{"compound": "W2Pt6In2P", "space_group": "P4/mmm, no. 123", "method": "r²SCAN", "volume per atom [Å^3/atom]": 16.2}
{"compound": "RbBiO2", "space_group": "C2/c, no. 15", "method": "r²SCAN", "volume per atom [Å^3/atom]": 21.4}
{"compound": "NiBe5", "space_group": "F-43m", "system": "no spin", "method": "r²SCAN", "volume per atom [Å^3/atom]": 8.1}
{"compound": "NaMoO3", "space_group": "P-1", "method": "r²SCAN+U", "volume per atom [Å^3/atom]": 12.7}
{"compound": "K2Ga2Pb", "space_group": "I4/mmm, no. 139", "method": "r²SCAN", "volume per atom [Å^3/atom]": 33.2}
{"compound": "K2PtH4", "space_group": "P42/mnm, no. 136", "method": "r²SCAN", "volume per atom [Å^3/atom]": 18.1}
{"compound": "Ba4ZnTiOs2O12", "space_group": "R-3m", "method": "r²SCAN+U", "volume per atom [Å^3/atom]": 13.1}
{"compound": "TlBa2NbO6", "space_group": "Fm-3m, no. 225", "method": "r²SCANh", "volume per atom [Å^3/atom]": 14.8}
{"compound": "CoGeTe", "space_group": "Pbca, no. 61", "method": "r²SCAN+rVV10", "volume per atom [Å^3/atom]": 17.5}
{"compound": "LiCuMnS2", "space_group": "P2/m, no. 10", "method": "HSE", "volume per atom [Å^3/atom]": 16.8}
{"compound": "white tin (Sn)", "experiment": "volume 27.06 Å³/atom (298 K, diffraction)", "method": "GGA-PBE", "volume per atom [Å^3/atom]": 28.4}
{"compound": "SrTcRhSi2", "space_group": "P4/nmm, no. 129", "method": "GGA-PBEsol", "volume per atom [Å^3/atom]": 17.7}